With PBE, we obtain for TiTaAl4 in Amm2 a volume of 16.1 Å³ per atom.
With PBEsol, we obtain for CdSbS2Br in C2/m (uniaxial [100] strain of -1.5%) a static dielectric constant of 41.5.
Calculations on Sc2TaNbSe6 in R3 with PET-OMAD-S (machine-learned potential) yield a volume of 21.6 Å³ per atom.
With PET-MAD-S 1.6 (machine-learned potential), we obtain for m-HfO2 (uniaxial [010] strain of +1.6%) a volume of 11.6 Å³ per atom. In the lab, unstrained HfO2 (P21/c) shows a volume of 11.53 Å³/atom (diffraction).
With HSE06, we obtain for CaMgSi in Pnma (-2.25% biaxial strain in the (001) plane, other dimensions held) (remark: doubtful: the step to a band edge, which was taken from another method's bands, may not hold here) a computed band gap of 0.20 eV. Experimentally, unstrained CaMgSi (Pnma) has a band gap of 0.26 eV (photoemission).
Calculations on Ca2TiSnO6 in P4/mmm with r²SCAN yield a formation energy of -2.89 eV per atom.
With r²SCAN, we obtain for RbZn4As3 in P4/mmm (ε_biax = -1.5% in the (001) plane) (remark: without LO-TO splitting) a highest zone-center phonon frequency of 239 cm⁻¹.
With r²SCAN, we obtain for AuAlO2 in P4/mmm (remark: doubtful: it includes the strain energy of another functional's geometry) a formation energy of -1.21 eV per atom.
Calculations on Cs3CoF6 in Fm-3m with AM05 (remark: not the ground state) yield a largest spin moment on one atom of 3.088 μB.
With optB88-vdW, we obtain for ZrTa2C3 in P-3m1 (+1.6% uniaxial strain along [0001]) a density of states within about 0.2 eV of the Fermi level of 0.302 states/eV per atom.
Calculations on tetragonal Zn3P2 (ε_biax = +1.6% in the (001) plane) with PBE yield an energy relative to the unstrained cell of 2.920 meV/atom and a mean in-plane stress, positive in tension of 1.655 GPa.
With MACE-MPA-0 (machine-learned potential), we obtain for Ba3HfSnO7 in I4mm an elastic constant C44 of 53.16 GPa, a Poisson's ratio (Hill average) of 0.270, a longitudinal speed of sound in a polycrystal of 5.363 km/s, a transverse speed of sound in a polycrystal of 3.010 km/s and an elastic Debye temperature of 394.9 K.